Simulation summary

r²SCAN predicts that trisilicon tetranitride (P3) has a calculated smallest direct gap of 5.24 eV. When Si3N4 (γ, spinel, Fd-3m) is measured, the band gap is 5.05 eV (direct).
G0W0 from r2SCAN gives the Ti-Ag compound TiAg2 (P-3m1) a G0W0 electron lifetime at 2 eV of 2.7 fs, a G0W0 electron inelastic scattering length at 2 eV of 0.9 nm, a G0W0 electron inelastic scattering length at 5 eV of 0.9 nm, a hot-hole lifetime at 2 eV (G0W0) of 3.0 fs and a G0W0 hole inelastic mean free path at 2 eV of 2.3 nm.
AMSET without the carriers' screening of phonons (r2SCAN's bands fitted to HSE06's, with spin-orbit coupling) predicts that the silver tantalum telluride Ag3TaTe4 (P-43m) (temperature: 600, bands: hse06, carriers: holes, doping: 19) has a S (AMSET, p = 10¹⁹ cm⁻³, T = 600 K) of 376 μV K⁻¹.
r2SCAN+rVV10 gives KAl2GeAs (Pnma) a bulk elastic modulus of 53 GPa.
r2SCAN+rVV10 gives NaCdPO4 (Pnma) a shear modulus of 38 GPa and a modulus of elasticity in tension of 100 GPa.
LDA predicts that the lithium lanthanum aluminum sulfide Li2LaAlS4 (I-42m) has a R(58.4 nm) from TDDFT of 6.3 %, a R(30.4 nm) from TDDFT of 0.33 %, an absorption length at 58.4 nm (TDDFT) of 15.5 nm and an absorption length at 30.4 nm (TDDFT) of 117.4 nm.
r²SCAN predicts that the Ca-Lu-Pd compound Ca7LuPd8 (Pm-3m) has a density of 6.35 g/cm3, an E_hull (compound itself excluded from the hull) of 5 meV atom⁻¹, a crystal binding energy relative to isolated atoms of 3.94 eV per atom and a density of states at the Fermi energy of 0.31 per eV per atom.
r²SCAN predicts that the Ti-Mo compound TiMo2 (I4/mmm) has a volume per atom of 15.7 A^3/atom.
r2SCAN+rVV10 gives perovskite barium zirconium trisulfide (Pnma) a heat of formation of -2.16 eV per atom.
r2SCAN+rVV10 gives the (100) surface of NaIrSe2 (Fd-3m) an E_surf of 0.78 J/m2.
r²SCAN predicts that the rubidium tin telluride Rb2SnTe4 (C2/m) has an electronic part of the relative permittivity at the r²SCAN level of 6.48.
r²SCAN gives the sodium zinc tin germanide Na2ZnSnGe4 (I-42d) a volume per atom of 22.3 A^3/atom.
HSE predicts that Rb2BrCl5 (R-3m) has a calculated band gap Eg of 3.55 eV.
DD-r2SCANH with spin-orbit coupling predicts that BaMgTe2O7 (Ama2) has a smallest vertical gap relative to the band gap Eg, both from DD-r2SCANH of 0.02 eV.
r2SCAN+U gives the niobium vanadium oxide Nb3V5O20 (P1) a magnetic moment per atom of 0.00 μ_B/atom.
r²SCAN predicts that the yttrium nickel boride YNiB2 (Pnma) has a heat of formation of -0.49 eV per atom.
r2SCAN+rVV10 predicts that DyInI3Br (P2_1/c) (remark: 4f levels left out) has a calculated band gap Eg of 2.92 eV.
r2SCAN+rVV10 gives Mo2S3 (P-1) a volume per atom of 16.6 A^3/atom. When Mo2S3 (P21/m) is measured, the volume is 16.48 Å³/atom (diffraction).
perturbation theory (r2SCAN) predicts that chalcopyrite silver indium ditelluride has a high-frequency dielectric constant ε∞ used in the AMSET calculation of 9.8.
r²SCAN predicts that the cesium cobalt copper arsenide Cs5Co9CuAs10 (P-1) has a largest site-resolved magnetic moment of 1.20 μ_B, a Js of 0.00 T and a modulus of the electron spin polarization P(EF) of 0.00 %.
HSE gives ZnBe3Se4 (Pmm2) a calculated band gap Eg of 3.36 eV.
HSE06+D3 predicts that the Ru-Al compound RuAl2 (P6_3/mmc) has a calculated band gap Eg of 0.00 eV. Experiment gives RuAl2 (Fddd) a band gap of 0.3 eV (polycrystal, 95% dense, Arrhenius fit of resistivity above 500 K).
r2SCAN+rVV10 gives CoAsTe (P2_1/c) a bulk elastic modulus of 118 GPa.
r2SCAN+U gives the sodium titanium molybdenum oxide Na2TiMoO6 (R3) a magnetic moment per atom of 0.00 μ_B/atom.